First-principles data

Task: estimate the r2SCAN result for the Hf-Mo compound HfMo7 (space group Im-3m).
Answer: formation energy -0.03 eV per atom

Task: estimate the r2SCAN result for Hf7Ir2N6 (hafnium iridium nitride) (space group R-3m).
Answer: shear modulus 135 GPa and Young's modulus 344 GPa

Q: What does r2SCAN give for Nd7Sc8ThO24 (neodymium scandium thorium oxide) (space group Pm)?
A: The formation energy is -3.76 eV per atom.

Task: estimate the r2SCAN+U result for Mn7O8 (space group Fm-3m).
Answer: shear modulus 65 GPa and Young's modulus 169 GPa

Q: What does r2SCAN give for Nb4CoGa (space group P4/nbm)?
A: The bulk modulus is 181 GPa.

Task: estimate the HSE06 result for KAlSb4 (potassium aluminum antimonide) (space group Pnma).
Answer: calculated least direct gap 0.76 eV and density 4.56 g/cm³

Q: What does r2SCAN+U give for corundum-type Co2O3?
A: The volume is 8.5 Å³ per atom.

Task: estimate the r2SCAN+rVV10 result for the (0001) surface of TlYS2 (space group R-3m).
Answer: semilocal ionisation energy 4.06 eV and semilocal electron affinity 2.38 eV

Task: estimate the r2SCAN result for the Li-Ni compound Li3Ni2 (space group R-3m) (remark: the magnetic order is undecided).
Answer: largest atomic moment 0.38 μB, magnetisation 0.11 T, size of the spin polarisation at Fermi level 10 % and lead of parallel spins over the best other order 0.2 meV per magnetic atom

Task: estimate the r2SCAN+rVV10 result for RbKBi(BO3)(CO3) (space group R-3m).
Answer: electron effective mass 0.63 electron masses

Task: estimate the HSE06, as a correction to r2SCAN+rVV10 result for the (100) facet of Pb2UO5 (lead uranium oxide) (space group C2/c) (against: water).
Answer: ionisation energy by HSE06 6.04 eV and electron affinity by HSE06 2.92 eV

Task: estimate the r2SCAN+rVV10 result for Cs2AgTaTe4 (space group Fddd).
Answer: shear modulus 5 GPa and Young's modulus 14 GPa

Task: estimate the r2SCAN result for LiCa2ZnN (lithium calcium zinc nitride) (space group P4/mmm).
Answer: shear modulus 31 GPa and Young's modulus 76 GPa

Q: What does r2SCAN give for the (001) facet of Li2SnO3 (lithium tin oxide) (space group C2/m)?
A: The surface energy is 0.76 J/m².

Q: What does r2SCAN give for the (201) facet of Er3Cu3AlSi2 (erbium copper aluminum silicide) (space group Cmc21)?
A: The surface energy is 1.51 J/m².

Q: What does r2SCAN give for NiCu17Ge2 (nickel copper germanide) (space group Pmm2)?
A: The magnetic moment is 0.00 μB per atom.

Task: estimate the r2SCAN+U result for FeAl8Mo7O24 (iron aluminum molybdenum oxide) (space group Cm).
Answer: density 4.64 g/cm³ and energy above competing phases 94 meV/atom

Q: What does r2SCAN give for the (013) facet of Fe3GaB4 (iron gallium boride) (space group Pmmm)?
A: The work function is 4.80 eV.

Q: What does r2SCAN+U give for Sc4V3SiO16 (space group C222) (remark: the magnetic order is undecided)?
A: The magnetic moment is 0.04 μB per atom.

Q: What does r2SCAN+rVV10 give for SnWO4 (space group Pnna)?
A: The bulk modulus is 89 GPa.
Experimentally, it has a bulk modulus of 73.6 GPa (synchrotron powder XRD in a diamond-anvil cell).

Task: estimate the r2SCAN+rVV10 result for PdHfF8 (palladium hafnium fluoride) (space group C2/m).
Answer: shear modulus 21 GPa and Young's modulus 54 GPa

Task: estimate the a hybrid's calculation of manganese's light (HSE06 ΔSCF on r2SCAN+U's structure, scaled to measurement) result for Ca4Ta2O9 (space group P21/c) (ion: Mn2+).
Answer: energy of Mn²⁺'s emission 1.89 eV

Task: estimate the r2SCAN+U+rVV10 result for Co3Si4O10Cl2 (space group C2/m) (remark: the magnetic order is undecided).
Answer: magnetic moment 0.47 μB per atom

Task: estimate the r2SCAN result for the (10-11) surface of Co5Si (space group P63/mmc).
Answer: surface energy 2.17 J/m²

Task: estimate the DD-r2SCANH with spin-orbit coupling result for Mg2HfTiO6 (magnesium hafnium titanium oxide) (space group R3).
Answer: excess of the least direct gap over the band gap by DD-r2SCANH 0.03 eV

Q: What does r2SCAN give for the La-Al compound LaAl3 (space group Cmcm)?
A: The density is 4.04 g/cm³, the energy above competing phases is 9 meV/atom, the cohesive energy is 4.15 eV/atom and the states at Fermi level is 0.22 per eV per atom.
In the lab, LaAl3 (P63/mmc) shows a density of 4.12 g/cm³ (X-ray density).

Q: What does the study of a defect (r2SCAN+rVV10, against HSE06's band edges, with one trapped carrier's self-interaction removed) give for Na on Cd's site in Cd5In6Al4S20 (space group I-4)?
A: The defect's formation energy in mid-gap, under the growth that favours it is 0.69 eV.

Task: estimate the OFR2 result for Ni3IrAs3Se5 (space group P1).
Answer: formation energy -0.36 eV per atom

Task: estimate the a fit to the RPA's screening (on r2SCAN's bands) result for Bi12SnO20 (bismuth tin oxide) (space group I23).
Answer: inverse range of the screening 1.29 Å⁻¹

Task: estimate the r2SCAN result for a CaLa3Hf2Ru2O12(010) slab (space group P1).
Answer: surface energy 1.35 J/m²

Task: estimate the RPBE result for a Mg2In12Sn10PTe23(010) slab (space group Imm2) (remark: relaxed again to a volume 8% larger than its try's).
Answer: adsorption energy of H by RPBE -0.24 eV, adsorption energy of OH by RPBE 0.10 eV and adsorption energy of H less that of OH by RPBE -0.35 eV

Q: What does the study of a defect (r2SCAN+rVV10, against HSE06's band edges) give for an interstitial H atom in AgWS2I (space group P2/c)?
A: The defect's formation energy in mid-gap, under the growth that favours it is 1.87 eV.